Calculated properties

We ran DFT-PBE on TiV intermetallic (space group #221) (remark: doubtful) and found that its N(E) within ~0.2 eV of EF is 2.296 states/eV per atom, its average Fermi velocity is 3.014 10⁵ m/s and its energy relative to the P-6m2 phase is -75.51 meV per atom.
In the lab, Ni2La (Fd-3m) shows a = 7.353 Å (diffraction). We ran DFT-PBE on C15 Ni2La (space group #227) and found that its mass per unit volume is 8.488 g/cm^3, its mean nearest-neighbor separation is 2.757 Å, its cell parameter a is 7.375 Å and its average nearest-neighbor distance at the 16-coordinate La site is 3.091 Å.
We ran DFT-PBEsol on rock-salt ZrN (space group Fm-3m) and found that its N(E) within ~0.2 eV of EF is 0.324 states/eV per atom.
We ran DFT-PBEsol on Ba2CaSi6 (barium calcium silicide) (space group #164) and found that its mass per unit volume is 3.831 g/cm^3, its mean nearest-neighbor separation is 2.661 Å, its cell parameter a is 3.996 Å, its cell length c is 15.14 Å and its average nearest-neighbor distance at the 6-coordinate Ca site is 3.021 Å.